DFT results

* D022 VPt3 [I4/mmm]: GGA-PBEsol volume 14.4 Å³ per atom [expt.: volume 14.58 Å³/atom (diffraction)]